Simulation summary

BaCs2F6Sr (space group P21/c, No. 14) by r²SCAN -> volume 23 Å³/atom
Ga10La2Mn (space group I4/mmm, No. 139) by r²SCAN -> volume 20 Å³/atom
As2Ca (space group Cmcm, No. 63) by r²SCAN -> volume 22 Å³/atom
AgAuPdSc (space group I-4m2, No. 119) by r²SCAN -> volume 17 Å³/atom
ordered Mg0.2Zn0.8O (space group P3m1, No. 156) by r²SCAN -> volume 12 Å³/atom
Au2MgSiSr (space group I-4m2, No. 119) by r²SCAN -> volume 22 Å³/atom
Ta2OTe4Br10 (space group P-1) by r2SCAN+rVV10 -> volume 31 Å³/atom; vs observed: volume = 31.20 Å³/atom (diffraction)
AlLa3Mg2 (space group P4/mmm, No. 123) by r²SCAN -> volume 30 Å³/atom